At the WC level, marcasite-type iron diselenide (space group Pnnm) (remark: without LO-TO splitting) shows a top zone-centre optical mode of 325 cm-1.
According to revPBE, Sc2Ru3Cu3C2 (space group Pmmm) (remark: doubtful: it includes the strain energy of another functional's geometry) has an E_form of -0.07 eV/atom.
At the GW (G0W0 from PBE) level, ZrSnS3Se (space group P3m1) shows a calculated bandgap energy of 1.23 eV.
According to WC, ordered Zr0.5Ti0.5N (space group C2/m) has a calculated bandgap energy of 0.00 eV.
According to GGA-PBEsol, VMoN2 (space group P-3m1) has a lattice constant a of 2.780 Å, a lattice constant c of 5.443 Å, a crystal density of 7.974 g/cm3, an average nearest-neighbor distance of 2.079 Å, a shortest center-to-vertex distance in the V coordination polyhedron of 2.053 Å and a first-shell V bond distance (max.) of 2.053 Å.
At the GGA-PBEsol level, V3Mn3Sn2 (space group P-6m2) (-0.8% biaxial strain in the (0001) plane) shows a magnetic moment of 0.49 μB per atom.
At the GGA-PBEsol level, Cd2ZnTe3 (space group I-4m2) (-1% uniaxial strain along [001]) shows a directionally averaged hole effective mass (harmonic mean) of 0.155 m_0, an energy relative to the unstrained structure of 0.324 meV per atom and a uniaxial tensile stress (negative in compression) of -0.282 GPa.
According to AM05, MnSe (manganese(II) selenide) (space group P63/mmc) (on the lattice of NiSe) has a magnetic moment of 1.40 μB per atom.
According to GGA-PBEsol, beta-trilithium phosphate (space group Pmn21) has an effective mass of electrons of 0.61 m_0.
According to GGA-PBE, PtNiGe2 (space group Pmc21) (-1% uniaxial strain along [100]) has a lattice constant a of 3.562 Å, a b-axis lattice constant of 6.080 Å, a lattice constant c of 5.630 Å, a crystal density of 10.87 g/cm3, an average nearest-neighbor distance of 2.425 Å and a shortest center-to-vertex distance in the Pt coordination polyhedron of 2.470 Å.
According to LAK, Zr5Bi3As (space group P63/mcm) has an atomic volume of 23.6 Å³/atom.
At the GFN1-xTB (tight binding) level, BN (space group Fmm2) (-3% uniaxial strain along [010], other dimensions held) shows an energy relative to the unstrained structure of 0.324 meV per atom and a uniaxial tensile stress (negative in compression) of -0.400 GPa.
At the PET-OMAD-S+D3(BJ) (machine-learned potential) level, BiSeI (space group Pnma) (+0.8% uniaxial strain along [010]) shows an atomic volume of 29.2 Å³/atom. In experiments on unstrained BiSeI (Pnma), the volume is 32.34 Å³/atom (293 K, diffraction).
According to DFT-LDA, Ge2SbGaTe5 (space group P3m1) (remark: without LO-TO splitting) has a top zone-centre optical mode of 178 cm-1.
According to PET-OMat-S (machine-learned potential), RuCuNi (space group P3m1) has an E_form of 0.17 eV/atom.
At the GGA-PBEsol level, In2Al4Sb3As3 (space group Cm) shows a calculated bandgap energy of 0.31 eV.